Q: What does r2SCAN meta-GGA give for RuPtAl₂ (No. 123) (P4/mmm ordered phase, 67% dissimilar pairs)?
A: The computed band gap is 0.00 eV.

Task: estimate the r2SCAN meta-GGA result for KCl3 (R-3m).
Answer: heat of formation -1.14 eV per atom

Task: estimate the SCAN+rVV10 result for monoclinic La₂Ti₂O₇.
Answer: hole effective mass (harmonic mean over directions) 2.177 m_0

Task: estimate the HSE06 hybrid DFT result for monoclinic ZnWO₄ (+2% equibiaxial strain in (010), other strain components zero).
Answer: ⟨d_NN⟩ 1.882 Å, min. O–1NN distance 1.791 Å and maximum distance from O to its first-shell neighbors 2.144 Å

Task: estimate the HSE12 result for Li2MgGeTe4 (I-4).
Answer: cell volume per atom 31.1 Å³ per atom

Q: What does MACE-MPA-0 (machine-learned potential) give for BaLaPt₄ (No. 216)?
A: The bulk modulus B is 114 GPa.

Task: estimate the DFT-LDA result for Pt₃Co₃Ni₄ (No. 156).
Answer: computed band gap 0.00 eV

Task: estimate the HSE06 hybrid DFT result for Gd₃AsO₇ (No. 20).
Answer: magnetic moment per atom 1.91 Bohr magnetons per atom

Task: estimate the HISS result for C₆H₆S₆ (No. 14) (at 1.5 GPa).
Answer: m_e* 1.29 m_0

Q: What does sX-LDA give for HfSnPtS₆ (No. 163)?
A: The computed E_g (direct) is 1.823 eV.

Task: estimate the HSE06 hybrid DFT result for Mn₃Si (No. 194) (parallel spin configuration).
Answer: magnetic moment per atom 2.38 Bohr magnetons per atom

Task: estimate the optB86b-vdW result for Mg₃Al₂P₄ (No. 15) (at 6 GPa).
Answer: computed E_g (direct) 1.414 eV

Task: estimate the r2SCAN meta-GGA result for Pb₃Ge₅ (No. 160) (lattice fixed to that of Sn₃Ge₅).
Answer: density of electronic states g(E) within roughly 0.2 eV on either side of the Fermi level 0.194 states/eV per atom

Q: What does HSE06 hybrid DFT give for NbCo (No. 166)?
A: The density of electronic states g(E) within roughly 0.2 eV on either side of the Fermi level is 0.673 states/eV per atom, the spin polarization near E_F is 8.87 %, the largest atomic spin magnetic moment is 1.942 μ_B and the total-energy difference E − E_Pmma is -123.9 meV per atom.

Q: What does DFT (PBEsol) give for SiTe2 (Pa-3) (-0.8% uniaxial strain along [111])?
A: The cell volume per atom is 25.1 Å³ per atom.

Task: estimate the DFT (PBEsol) result for Cd₆ZnS₂Se₅ (No. 160) (-2.4% isotropic strain within the (0001) plane).
Answer: cell volume per atom 25.7 Å³ per atom

Q: What does r2SCAN meta-GGA give for orthorhombic URe₂?
A: The computed band gap is 0.00 eV.

Task: estimate the PET-OMat-S (machine-learned potential) result for CrHg₃ (No. 139) (remark: not the ground state).
Answer: max. Γ phonon freq. (computed cell) 106.9 cm^-1

Task: estimate the TASK result for Pb₂Zn₂SeTe₃ (No. 115) (lattice fixed to that of Cd₂Zn₂SeTe₃).
Answer: computed E_g (direct) 1.373 eV

Task: estimate the HSE06 hybrid DFT result for Pb₅HgSe₆ (No. 12) (-0.75% isotropic strain within the (001) plane).
Answer: cell volume per atom 28.3 Å³ per atom

Q: What does rVV10 give for C6H2Br2N2O (P212121) (at 4 GPa)?
A: The m_e* is 3.32 m_0.

Task: estimate the r2SCAN meta-GGA result for LaAlO₃ (No. 221) (lattice fixed to that of LaGaO₃).
Answer: ⟨d_NN⟩ 2.102 Å and mean bond length between the Al site and its 6 nearest neighbours 1.941 Å

Task: estimate the DFT (PBEsol) result for Pb3MgHg2Te6 (Cmmm).
Answer: heat of formation -0.31 eV per atom

Q: What does DFT (PBEsol) give for MnIn2SnO6 (R3)?
A: The density of electronic states g(E) within roughly 0.2 eV on either side of the Fermi level is 0.243 states/eV per atom, the spin polarization near E_F is 94.23 % and the largest atomic spin magnetic moment is 4.355 μ_B.

Q: What does PET-OMat-S (machine-learned potential) give for CaMgSb (I4/mmm)?
A: The bulk modulus B is 42 GPa.

Task: estimate the DFT (PBEsol) result for Sb₃Te₃O (No. 176).
Answer: heat of formation -0.30 eV per atom

Task: estimate the SevenNet-l3i5 (machine-learned potential) result for Ag2Cu5 (C2/c).
Answer: lowest optical-branch frequency at the BZ center (negative for an imaginary mode) 57.65 cm^-1

Task: estimate the PET-OMat-S (machine-learned potential) result for RuSn₂ (No. 140) (uniaxial [100] strain of -2.4%).
Answer: cell volume per atom 19.9 Å³ per atom
Experiment gives unstrained RuSn2 (I4/mcm) a volume of 19.37 Å³/atom (diffraction).

Task: estimate the rev-vdW-DF2 result for ScBr₂I (No. 12) (remark: without LO-TO splitting).
Answer: top zone-centre optical mode 278 cm^-1

Task: estimate the r2SCAN meta-GGA result for Ta₄Os₂NiPdSn₄ (No. 82) (+1.5% isotropic strain within the (001) plane).
Answer: cell volume per atom 19.7 Å³ per atom

Task: estimate the DFT (PBEsol) result for MgTiPd₄ (No. 65) (lattice fixed to that of MgTiAu₄).
Answer: density of electronic states g(E) within roughly 0.2 eV on either side of the Fermi level 0.750 states/eV per atom

Task: estimate the PBE0 result for kesterite Cu2ZnSnSe4 (I-4).
Answer: computed band gap 1.40 eV
In experiments on Cu2ZnSnSe4 (I-4), the band gap is 1.0 eV (tetragonal).